the study of doping limits (r2SCAN+rVV10, against HSE06's band edges) run on rocksalt magnesium selenide (Fm-3m) finished: VBM-referenced Fermi energy at the hole-doping limit = -0.15 eV, n-type Fermi-level pinning position below the conduction band edge = -0.31 eV, larger of the doping-limit offsets EC − E_lim(n) and E_lim(p) − EV = -0.15 eV
r2SCAN+rVV10 run on GdCd7Zn8AsTe7Se8 (Cm) finished: energy relative to competing phases = 75 meV atom⁻¹, cohesive energy per atom = 2.84 eV atom⁻¹
r2SCAN+rVV10 run on MoBS3 (P-3m1) finished: volume per atom = 16.3 Å³ per atom
r2SCAN meta-GGA run on Pt3Ge2 (Cmcm) finished: volume per atom = 16.2 Å³ per atom [experiment: Pt3Ge2 (Pnma): volume 15.83 Å³/atom (diffraction)]
r2SCAN meta-GGA run on TiRuIrGa (F-43m), interstitial H finished: E_bind (single H interstitial) = -1.39 eV, relaxation volume of one H interstitial = 4.5 Å³, net cell magnetic moment change ΔM for one added H atom = 0.74 μB
r2SCAN meta-GGA run on Be2MgS3 (Cc) finished: modulus of elasticity in shear = 43 GPa, Young's modulus = 110 GPa
r2SCAN meta-GGA run on Ga3Ni3Ge2 (R3m) finished: modulus of elasticity in shear = 59.5 GPa, Young's modulus = 155 GPa
r2SCAN meta-GGA run on Al2Ga4Mg3Te12 (P1) finished: net magnetization = 0.00 μ_B/atom
HSE06 hybrid DFT run on Cu2AlO2(BO3) (P21/c) finished: calculated direct band gap = 3.90 eV, density = 4.91 g/cm3, energy relative to competing phases = 30 meV atom⁻¹
DFT (PBEsol) run on Rh2BiTe3 (Pc) finished: net magnetization = 0.00 μ_B/atom
r2SCAN+rVV10 run on Al3AsSe6 (P31m) finished: density = 4.02 g/cm3, energy relative to competing phases = 39 meV atom⁻¹, cohesive energy per atom = 3.79 eV atom⁻¹
r2SCAN meta-GGA run on M'-type yttrium tantalate finished: formation energy per atom = -3.56 eV atom⁻¹ [experiment: formation enthalpy -2067 kJ/mol (M' monoclinic, powder, 298 K, oxide melt solution calorimetry with literature oxide enthalpies)]